DFT results

Task: estimate the r²SCAN+U result for Ca5V3O13 (#147).
Answer: shear modulus 27 GPa and tensile modulus 70 GPa

Q: What does DFT-r2SCAN give for sodium cyanate (#160)?
A: The E_f is -1.0 eV per atom.
In the lab, it shows a formation enthalpy of -405 kJ/mol, or -1.05 eV/atom (298.15 K, critically evaluated thermochemical data).

Q: What does r²SCANh give for InAl3O6 (#146)?
A: The calculated band-gap energy is 5.5 eV.

Task: estimate the DFT-r2SCAN result for zinc nitride (#12).
Answer: D_calc 6.01 g/cm^3, decomposition energy ΔE_d (compound minus competing phases) 37 meV/atom and crystal binding energy relative to isolated atoms 2.79 eV per atom
Experimentally, Zn3N2 (cubic, Ia-3) has a density of 6.4 g/cm³ (calculated from unit cell).

Q: What does DFT-HSE06 give for Y3ScO6 (R-3)?
A: The total magnetic moment per atom is 0.0 μ_B/atom.

Q: What does r²SCAN+D4 give for LiTa4Se8 (#12) (no spin)?
A: The E_f is -1.0 eV per atom.

Task: estimate the DFT-r2SCAN result for Zn2SeS (#122).
Answer: shear modulus 33 GPa and tensile modulus 85 GPa

Q: What does DFT-r2SCAN give for Y2Mo3N6 (P63/mcm)?
A: The mean atomic volume is 12 Å³ per atom.